Nb4CN4 [I4/m] was studied in a learned potential, on a structure that the potential relaxed and DFT didn't, where its mean atomic volume of the structure optimised with a machine-learned potential and not with DFT equals 11.33 Å³ per atom, its formation energy from a machine-learning potential on its own relaxed structure without DFT relaxation equals -0.921 eV atom⁻¹ and its MLIP energy above competing phases (MLIP-relaxed structure, no DFT relaxation) equals 212 meV/atom. NbNS [I4/m] was studied in a learned potential, on a structure that the potential relaxed and DFT didn't, where its mean atomic volume of the structure optimised with a machine-learned potential and not with DFT equals 16.44 Å³ per atom, its formation energy from a machine-learning potential on its own relaxed structure without DFT relaxation equals -0.852 eV atom⁻¹ and its MLIP energy above competing phases (MLIP-relaxed structure, no DFT relaxation) equals 194 meV/atom. Ba15 Cu8 Hg1 O48 W8 [Pmm2, No. 25] was studied in a learned potential, on a structure that the potential relaxed and DFT didn't, where its mean atomic volume of the structure optimised with a machine-learned potential and not with DFT equals 13.20 Å³ per atom, its formation energy from a machine-learning potential on its own relaxed structure without DFT relaxation equals -2.447 eV atom⁻¹ and its MLIP energy above competing phases (MLIP-relaxed structure, no DFT relaxation) equals 22 meV/atom. Al2 O3 [P6322, No. 182] was studied in a learned potential, on a structure that the potential relaxed and DFT didn't, where its mean atomic volume of the structure optimised with a machine-learned potential and not with DFT equals 8.55 Å³ per atom, its formation energy from a machine-learning potential on its own relaxed structure without DFT relaxation equals -3.241 eV atom⁻¹ and its MLIP energy above competing phases (MLIP-relaxed structure, no DFT relaxation) equals 253 meV/atom. When Al2 O3 (R-3c) is measured, the volume is 8.50 Å³/atom (diffraction). When Al2 O3 (α, R-3c) is measured, the formation enthalpy is -1669.8 kJ/mol (298 K).